First-principles data

TaWCN [Pmm2] was studied in PET-OMat-S (machine-learned potential), where its atomic volume equals 10.8 Å³/atom.
Within r2SCAN meta-GGA, InAl2BN4 [Cm] (at 6 GPa) is found to have an atomic volume of 9.4 Å³/atom.
bcc Rb was studied in DFT (PBE), where its atomic volume equals 91.2 Å³/atom. In the lab, it shows a volume of 87.10 Å³/atom (5 K, diffraction).
Within r²SCAN+D3(BJ), Y2Bi2Se3Te3 [Cm] (-1.5% biaxial strain in the (100) plane) is found to have an atomic volume of 30.8 Å³/atom.
Within DFT (PBEsol), NbC [P63/mmc] is found to have an atomic volume of 12.9 Å³/atom. Measurements on NbC (Fm-3m) find a volume of 11.16 Å³/atom (diffraction).
Within DFT (PBEsol), Ba2TiSnO6 [Fm-3m] is found to have an atomic volume of 13.4 Å³/atom.
ZnAl2P2I2 [Fmm2] (C2 site ordering, fraction of unlike pairs = 100%) was studied in DFT (PBE), where its atomic volume equals 30.5 Å³/atom.
Within PBE+D3(BJ), beta′-AgZn [Pm-3m] is found to have an atomic volume of 15.2 Å³/atom. Experiment gives it a volume of 15.72 Å³/atom (diffraction).
Hf2ZrTiO8 [I-42m] (+1.6% [100] uniaxial strain) was studied in PET-OMAD-S (machine-learned potential), where its atomic volume equals 10.8 Å³/atom.
wurtzite MgS was studied in PBEsol+U, where its atomic volume equals 22.5 Å³/atom. Experimentally, MgS (Fm-3m) has a volume of 17.61 Å³/atom (diffraction).
Within DFT (PBE), Ag5CuSn2 [Pm] is found to have an atomic volume of 18.5 Å³/atom.
Within DFT (PBEsol), In2BAlN4 [I-4] is found to have an atomic volume of 11.1 Å³/atom.
La2CuSnO6 [R-3] was studied in DFT (PBE), where its atomic volume equals 13.3 Å³/atom.
Within MACE-MPA-0 (machine-learned potential), PbTiO2Te [I4mm] (remark: doubtful: it relaxed to a cell whose proportions differ from the given one's by over 8%) is found to have an atomic volume of 18.5 Å³/atom.
Within MACE-MPA-0 (machine-learned potential), In2GeSnO7 [Cm] is found to have an atomic volume of 14.3 Å³/atom.
Dy2O2Te [I4/mmm] (+0.75% equibiaxial strain in (001)) was studied in DFT (PBE), where its atomic volume equals 20.0 Å³/atom. In the lab, unstrained Dy2O2Te (I4/mmm) shows a volume of 19.09 Å³/atom (diffraction).